At the GGA-PBEsol level, LaCoAl (space group C2/m) shows a formation energy of -0.40 eV/atom.
According to GGA-PBEsol, HfSi$_3$CGe$_3$ (space group Pmm2) has a volume of 19.3 Å³/atom.
At the PET-OMAD-S (machine-learned potential) level, BeZnTe2 (space group P-4m2) (+1.5% uniaxial strain along [001], other dimensions held) shows an energy relative to the unstrained cell of 1.415 meV/atom and a uniaxial stress, positive in tension of 1.195 GPa.
When ZnTe (P63mc) is measured, the band gap is 2.3 eV (nanostructure, micro-photoluminescence of single nanowires at room temperature). At the r²SCAN level, wurtzite ZnTe (+3.6% shear, axes [1$\bar{1}$00] and [11$\bar{2}$0]) shows a theoretical band gap of 1.74 eV.
At the HISS+SOC level, Mg$_2$LaZn$_2$ (space group I4/mmm) (-3% equibiaxial strain in (110)) shows a density of states within about 0.2 eV of the Fermi level of 0.629 states/eV per atom and a mean in-plane stress, positive in tension of -3.664 GPa.
At the HSE level, TiNi$_2$P$_2$ (space group I4/mmm) shows a density of states within about 0.2 eV of the Fermi level of 0.217 states/eV per atom.
As measured, CdS (F-43m) has a highest zone-centre phonon of 246 cm⁻¹ (film, 4.1 nm, 100 K, in situ resonant Raman). At the HSE level, rock-salt CdS (space group Fm-3m) (remark: without LO-TO splitting) shows a highest zone-center phonon frequency of 128 cm-1.
Experiment gives PbV2O6 (Pnma) a density of 5.88 g/cm³. According to GGA-PBEsol, PbV2O6 (space group C2/m) has a density of 4.768 g/cm³, a mean distance to the nearest neighbour of 1.797 Å, a lattice constant a of 10.70 Å, a lattice constant b of 3.660 Å, a lattice constant c of 7.359 Å and a β of the conventional cell of 101.8 °.
At the revTPSS level, Mn$_2$OsC$_6$As$_6$ (space group P$\bar{3}$1m) shows a net magnetic moment of 0.67 μB/atom.
According to SevenNet-0 (machine-learned potential), Li4TiSnO6 (space group C2/m) (remark: doubtful: the cell and its end members may not have kept one structure) has an energy of mixing from Li2SnO3 and Li2TiO3 in the Cmmm structure of 12.81 meV/atom.
At the GGA-PBEsol level, ScZrZn2 (space group Fm-3m) shows an elastic Debye temperature of 346.1 K.
According to r²SCAN, VTiSiC$_3$ (space group P3m1) (pressure: 6 GPa) (remark: without LO-TO splitting) has a highest zone-center phonon frequency of 822 cm-1.
According to BLYP, HfZrO4 (space group P-421m) has a formation energy of -3.74 eV/atom.
At the r²SCAN level, ZnAgAsO$_4$ (space group Cmcm) shows a volume of 12.1 Å³/atom.
According to HSE, TiSiTa2C4 (space group P2/m) has a volume of 10.1 Å³/atom.
According to GGA-PBEsol, Mg2Zn3Al (space group R-3m) has a lowest optical phonon at the zone centre (negative if imaginary) of 70.83 cm⁻¹, a resistivity from phonons at 300 K (in the basal plane) of 10.49 μΩ cm, a resistivity from phonons at 300 K (along c) of 9.846 μΩ cm, an electron-phonon coupling constant λ of 0.463 and an electrons' mean free path at 300 K of 10.30 nm.
As measured, unstrained SiS2 (bulk chain structure of edge-sharing tetrahedra, Ibam) has a highest zone-centre phonon of 630 cm⁻¹ (Raman). At the r²SCAN level, tetragonal SiS$_2$ (space group I$\bar{4}$2d) (-1.6% equibiaxial strain in (110)) (remark: without LO-TO splitting) shows a highest zone-center phonon frequency of 554 cm-1.
At the PET-OMat-S (machine-learned potential) level, ordered Ta$_4$AlSi$_{0.5}$Ge$_{0.5}$ (space group P422) shows a shear modulus (Hill average) of 93.79 GPa, a Young's modulus (Hill average) of 241.7 GPa, a highest zone-centre vibration of the computed cell of 430.2 cm⁻¹, an energy of mixing from Ta4AlSi and Ta4AlGe in the I422 structure of -4.669 meV/atom, a Poisson's ratio (Hill average) of 0.288 and a longitudinal speed of sound in a polycrystal of 4.907 km/s.
According to DFT-LDA, Ag$_2$ZnPbS$_2$Te$_2$ (space group Fmm2) has a density of states within about 0.2 eV of the Fermi level of 0.378 states/eV per atom.
At the HSE level, NiAl$_5$ (space group C2/m) (remark: doubtful: it includes the strain energy of another functional's geometry) shows a formation energy of -0.15 eV/atom.
At the GGA-PBEsol level, Cu2Sn2AsBiSb2 (space group C2) shows an elastic Debye temperature of 175.1 K.
At the r2SCAN+D3(BJ) level, ordered Hf$_{0.25}$Zr$_{0.5}$Ti$_{0.25}$O$_2$ (space group I$\bar{4}$2m) (+1% equibiaxial strain in (001)) shows a volume of 11.1 Å³/atom.
According to HSE, L21-TiNi$_2$Al has a density of states within about 0.2 eV of the Fermi level of 0.579 states/eV per atom and a mean Fermi velocity of 4.478 10⁵ m/s.
According to PBEsol0, ordered Sr$_2$Zn$_{0.5}$Cd$_{0.5}$As$_2$ (space group Cm) has a theoretical band gap of 1.78 eV.
At the GGA-PBEsol level, AgCu$_3$Ga$_2$ (space group P3m1) shows a lowest optical phonon at the zone centre (negative if imaginary) of 41.07 cm⁻¹, a resistivity from phonons at 300 K (in the basal plane) of 7.172 μΩ cm, a resistivity from phonons at 300 K (along c) of 8.349 μΩ cm, an electron-phonon coupling constant λ of 0.430 and an electrons' mean free path at 300 K of 11.53 nm.
According to PET-OMat-S (machine-learned potential), ordered HgSe$_{0.8}$Te$_{0.2}$ (space group R3m) (remark: without LO-TO splitting) has a highest zone-center phonon frequency of 160 cm-1.
At the HISS level, MgIrZn$_2$ (space group P4/mmm) shows a theoretical band gap of 0.00 eV.
At the DFT-LDA level, LaLuNb$_2$O$_8$ (space group Cm) shows a formation energy of -3.36 eV/atom.
Measurements on CrCl3 (vacancy-ordered CdCl2 type) find an ordered moment of 3 μB (for Cr). According to LDA+U+SOC, CrCl$_3$ (space group R$\bar{3}$c) has a largest spin moment on one atom of 3.000 μB and a largest orbital moment on one atom, in size of 0.034 μB.
According to HSE, Rh$_4$NiPtAl$_6$ (space group I4/mmm) (remark: without LO-TO splitting) has a highest zone-center phonon frequency of 376 cm-1.
At the GGA-PBEsol level, Ba3PCl3 (space group Pm-3m) shows a lowest optical phonon at the zone centre (negative if imaginary) of 41.06 cm⁻¹ and a birefringence (extraordinary less ordinary index) of 0.000.
Measurements on Ni0.75Au0.25 (alloy, Fm-3m) find a saturation moment per atom of 0.32 μB (quenched solid solution, from saturation magnetisation extrapolated to 0 K). At the HSE level, L12 AuNi$_3$ shows a net magnetic moment of 0.62 μB/atom.